Task: estimate the r2SCAN, of the electrons alone, at long wavelengths result for monoclinic ZrTl₂Cl₆ in P2₁/c.
Answer: birefringence Δn 0.009 and n 1.949

Q: What does hybrid DFT (HSE06) give for monoclinic VScO₄ in P2/c?
A: The calculated smallest direct band-gap energy Eg,dir is 3.56 eV.
In experiments on VScO4 (I41/amd), the optical gap is 3.49 eV (77 K, lowest band of the luminescence excitation spectrum).

Q: What does DFT (r2SCAN) give for LiAsO2 in P21?
A: The net magnetization is 0.00 Bohr magnetons per atom.

Task: estimate the DFT-PBEsol result for monoclinic ordered AgTe₀.₂₅Se₀.₂₅S₁.₅ in Pm.
Answer: crystal density 5.42 g/cm3

Q: What does r2SCAN, from the optical spectrum give for monoclinic Ga₃Y₅ in C2/m?
A: The ħω_p (Drude) is 1.54 eV.

Task: estimate the DFT (r2SCAN) result for trigonal IrCa₂H₆ in P3̄m1.
Answer: cell volume per atom 10.7 A^3/atom

Task: estimate the hybrid DFT (HSE06) result for monoclinic Ca₂P₂O₇ in C2/m.
Answer: formation enthalpy -2.88 eV/atom
Experiment gives Ca2P2O7 (phase not stated) a formation enthalpy of -3338.8 kJ/mol (single crystal, 298 K).

Q: What does DFT (r2SCAN) give for cubic CsI in Fm3̄m?
A: The crystal density is 3.65 g/cm3, the energy above the lowest-energy combination of other phases is -262 meV per atom and the cohesive energy (E_coh) is 2.74 eV/atom.
In the lab, CsI (CsCl type, Pm-3m) shows a density of 4.51 g/cm³. In the lab, CsI (bcc, Pm-3m) shows a cohesive energy of 2.67 eV per atom.

Task: estimate the DFT (r2SCAN) result for rhombohedral SnCsF₃ in R3m.
Answer: calculated bandgap 3.67 eV

Task: estimate the DFT (r2SCAN) result for trigonal BaLiPO₄ in P31c.
Answer: calculated smallest direct band-gap energy Eg,dir 5.24 eV

Q: What does DFT-PBEsol give for monoclinic YCI in C2/m (wavelength: 633, thickness: 10)?
A: The color coordinate b* is -5, the C* is 13, the total solar absorptance of a smooth, flat surface is 61 %, the visible light transmittance of a 10 nm thick film is 80 % and the spectral width of the hyperbolic region is 1.66 eV.

Task: estimate the phonons alone in r2SCAN, at 300 K result for orthorhombic Al₃NiMgLu in Cmcm.
Answer: electronic mean free path ℓ at T = 300 K calculated with r²SCAN 12.8 nm

Task: estimate the DFT (r2SCAN) result for ZrBeSi in P63/mmc.
Answer: formation enthalpy -0.78 eV/atom

Task: estimate the DFT (r2SCAN) result for Cs2MgF4 in I4/mmm.
Answer: formation enthalpy -3.34 eV/atom

Q: What does hybrid DFT (HSE06) give for BaWO2F4 in Cm?
A: The calculated smallest direct band-gap energy Eg,dir is 5.73 eV.

Task: estimate the r2SCAN+rVV10 result for monoclinic Bi₂Rb₄O₅ in P2₁/m.
Answer: net magnetization 0.00 Bohr magnetons per atom

Task: estimate the DFT (r2SCAN) result for orthorhombic InCd₂AgS₄ in Pmn2₁.
Answer: cell volume per atom 25.0 A^3/atom

Task: estimate the r2SCAN+rVV10 result for SrCaGa6 in Imma.
Answer: crystal density 5.32 g/cm3, energy above the lowest-energy combination of other phases 26 meV per atom, cohesive energy (E_coh) 3.30 eV/atom and DOS at EF 0.26 per eV per atom

Q: What does HSE06 with spin-orbit coupling give for monoclinic BePbSiO₄ in Cc?
A: The bandgap calculated using HSE06 with SOC is 5.02 eV, the HSE06 spin splitting at the valence band maximum is 14 meV, the spin splitting at the bottom of the conduction band with the HSE06 hybrid functional is 47 meV, the valence-band-edge valley splitting calculated with HSE06 is 14 meV and the Eg^dir − Eg (HSE06+SOC) is 0.04 eV.

Q: What does r2SCAN+D4 give for PtSe2 in R-3m?
A: The crystal density is 7.73 g/cm3 and the energy above the lowest-energy combination of other phases is 35 meV per atom.
Experimentally, PtSe2 (P-3m1) has a density of 9.53 g/cm³.

Task: estimate the DFT-PBEsol result for ScMgPt2 in Fm-3m (wavelength: 633, thickness: 10).
Answer: lowest of the three principal plasma energies 7.40 eV, second-largest principal plasma energy ħω_p as a fraction of the largest 1, R(633 nm) 73 %, localized surface plasmon resonance quality factor −ε1/ε2 at 633 nm 1.67, CIELAB L* 78 and redness (a*) 11

Q: What does DFT (r2SCAN) give for Mg2Zn3Al in P63/mmc?
A: The net magnetization is 0.00 Bohr magnetons per atom.

Q: What does DFT (r2SCAN) give for tetragonal In₃Zr in I4/mmm?
A: The net magnetization is 0.00 Bohr magnetons per atom.

Q: What does r2SCAN+rVV10 give for monoclinic TiK₂S₃ in C2/c?
A: The formation enthalpy is -1.60 eV/atom.